## ordered VSi0.5Ge0.5 (space group Pmmm)
WC results
remark: doubtful: it includes the strain energy of another functional's geometry
formation energy: -0.23 eV/atom

## chromium(III) telluride (space group R-3)
PBE results
formation energy: -0.20 eV/atom

## Sn3SiO8 (space group Immm)
revPBE results
formation energy: -1.51 eV/atom

## SnWO5 (space group I4mm)
r2SCAN results
formation energy: -1.85 eV/atom

## InGaTe2 (space group I222)
MACE-MPA-0 (machine-learned potential) results
formation energy: -0.29 eV/atom

## ordered Ba0.5Sr0.5Ga2Te4 (space group C2)
PBEsol results
formation energy: -0.73 eV/atom

## ordered Si0.25Ge0.75 (space group P-4m2)
LDA results
formation energy: 0.01 eV/atom

## ordered Cd0.5Hg0.25Zn0.25Te (space group P3m1)
r2SCAN results
formation energy: -0.45 eV/atom

## CsInNb2O7 (space group P4/mmm)
PBE results
remark: doubtful: it includes the strain energy of another functional's geometry
formation energy: -2.08 eV/atom

## ZrMoSi (space group P-62m)
r2SCAN results
formation energy: -0.67 eV/atom

## ordered Cd0.5Mg0.5Pt2 (space group P-6)
SevenNet-0 (machine-learned potential) results
formation energy: -0.41 eV/atom

## nickel orthotellurate (space group R3), spins ferromagnetic
r2SCAN results
formation energy: -1.17 eV/atom
experiment: Ni3TeO6 (R3): formation enthalpy = -1265 kJ/mol (powder, 298 K, transpiration vapour pressure)

## CsCl-type LiPd (space group Pm-3m)
SevenNet-l3i5 (machine-learned potential) results
formation energy: -0.43 eV/atom

## SnSrZr2O6 (space group P4/mmm)
PBE results
remark: doubtful: it includes the strain energy of another functional's geometry
formation energy: -2.95 eV/atom

## Au3TaS2Te2 (space group Cmm2)
PBE results
remark: doubtful: it includes the strain energy of another functional's geometry
formation energy: -0.30 eV/atom

## ordered Sn0.5Si0.5O2 (space group C2221)
WC results
remark: doubtful: it includes the strain energy of another functional's geometry
formation energy: -2.05 eV/atom